DFT results

Q: What does PET-MAD-S 1.6 (machine-learned potential) give for In4GaBN6 (space group Cm)?
A: The Hill-averaged shear modulus GH is 83.55 GPa, the aggregate Young's modulus Y (VRH) is 216.4 GPa, the Poisson's ratio (Voigt–Reuss–Hill average) is 0.295, the speed of sound (longitudinal, polycrystalline) is 6.486 km/s, the S-wave velocity of the polycrystalline material is 3.498 km/s and the ΘD (elastic) is 499.0 K.

Q: What does PBE+D3(BJ) give for gallium phosphide (GaP) (space group F-43m) (keeping the InP lattice)?
A: The bulk modulus is 25 GPa.
Experimentally, unstrained GaP (cubic, F-43m) has a bulk modulus of 89 GPa.

Q: What does GW (G0W0@PBE) give for Na2O4SnSr (space group P-6m2) ([0001] axis strained uniaxially by -1.6%)?
A: The calculated electronic band gap is 1.79 eV.

Task: estimate the LDA result for N8Nb3Ti4Zr (space group R3m) (under an applied pressure of 5 GPa).
Answer: atomic volume 9.7 Å³ per atom

Q: What does r2SCAN+D4 give for an atomically thin sheet of BiInSb4Se6Te3 (biaxial strain ε∥ = +4.8%)?
A: The effective mass of electrons is 0.19 m0.

Q: What does PBEsol give for AlGa2O6Sc (space group P4/mmm)?
A: The atomic volume is 11.4 Å³ per atom.

Task: estimate the PBE result for CPbSc3 (space group Pm-3m).
Answer: unit-cell parameter a 4.560 Å, ρ 6.199 g/cm³, mean nearest-neighbour distance 2.469 Å, distance from scandium to the closest atom in its first coordination shell 2.280 Å and distance from Sc to its farthest first-shell neighbor 2.280 Å
Experiment gives CPbSc3 (Pm-3m) a = 4.528 Å (cubic antiperovskite).

Q: What does optB88-vdW give for C3Si2Sn (space group P3m1)?
A: The calculated electronic band gap is 0.86 eV.

Q: What does PBEsol give for Au5Ir5NaY (space group Cmm2)?
A: The atomic volume is 18.3 Å³ per atom.

Task: estimate the rev-vdW-DF2 result for AlBN2 (space group P3m1) (under an applied pressure of 2 GPa).
Answer: unit-cell parameter a 2.778 Å, c-axis lattice parameter 13.95 Å, ρ 3.516 g/cm³, mean nearest-neighbour distance 1.666 Å, distance from aluminum to the closest atom in its first coordination shell 1.801 Å and distance from Al to its farthest first-shell neighbor 1.880 Å

Task: estimate the CHGNet 0.3.0 (machine-learned potential) result for O4RuV (space group Cmmm) (-1% (001) biaxial strain) (remark: doubtful: it relaxed to a cell whose proportions differ from the given one's by over 8%).
Answer: atomic volume 10.5 Å³ per atom

Task: estimate the PBEsol result for wurtzite GaN (space group P63mc) (+3% biaxial strain in the (0001) plane).
Answer: atomic volume 11.9 Å³ per atom
Experimentally, unstrained GaN (P63mc) has a volume of 11.52 Å³/atom (diffraction).

Q: What does PBE give for Cu2Na (space group P6/mmm) (remark: doubtful)?
A: The ⟨vF⟩ is 9.671 10⁵ m/s.

Task: estimate the PBEsol result for BiFeO3 (space group R3c) (-0.5% biaxial strain in the (0001) plane) (remark: not the ground state).
Answer: unit-cell parameter a 5.426 Å, c-axis lattice parameter 13.45 Å, ρ 9.091 g/cm³, mean nearest-neighbour distance 2.023 Å, distance from iron to the closest atom in its first coordination shell 1.937 Å and distance from Fe to its farthest first-shell neighbor 1.975 Å
Experiment gives unstrained BiFeO3 (rhombohedral R3c) a density of 8.33 g/cm³ (powder, X-ray density, XRD Rietveld). Experiment gives unstrained BiFeO3 (rhombohedrally distorted perovskite, R3c) a = 5.579, c = 13.869 Å (ceramic, 298 K).

Q: What does LDA give for ordered ZnSe0.5Te0.5 (space group R3m)?
A: The bulk modulus is 61 GPa.

Q: What does PBEsol give for AgMo (space group Cmmm)?
A: The formation energy from the elements is 0.47 eV per atom.

Task: estimate the LDA result for AlGa2InSe6 (space group Cm).
Answer: mh* (harmonic average over directions) 0.800 m0

Q: What does PBE give for Ge3SSeTe (space group P3m1) (-1.5% biaxial strain in the (11-20) plane)?
A: The atomic volume is 23.6 Å³ per atom.

Task: estimate the PBE result for dicesium trisulfide (Cs2S3) (space group Cmc21).
Answer: effective mass of electrons 0.66 m0

Q: What does PET-OMat-S (machine-learned potential) give for ordered PbS0.5Se0.5 (space group P3m1)?
A: The atomic volume is 35.2 Å³ per atom.

Q: What does SevenNet-l3i5 (machine-learned potential) give for hafnium germanate (HfGeO4) (space group P-421m)?
A: The atomic volume is 11.2 Å³ per atom.
When HfGeO4 (I41/a) is measured, the volume is 10.34 Å³/atom (diffraction).

Q: What does PBEsol give for cubic CaCrO3 (under an applied pressure of 2.5 GPa)?
A: The unit-cell parameter a is 3.714 Å, the ρ is 4.540 g/cm³, the mean nearest-neighbour distance is 2.011 Å and the average nearest-neighbor distance at the 6-coordinate Cr site is 1.857 Å.

Task: estimate the WC result for MoO6TaV2 (space group R3) ([0001] axis strained uniaxially by +1%).
Answer: magnetic moment 0.31 μB per atom

Task: estimate the LDA result for MnFeCo3Ni3 (space group P-4m2) (+2% biaxial strain in the (001) plane).
Answer: electronic density of states near the Fermi level (within about 0.2 eV) 1.234 states/eV per atom, spin polarization near the Fermi level -4.92 % and maximum spin magnetic moment on a single atom 2.639 Bohr magnetons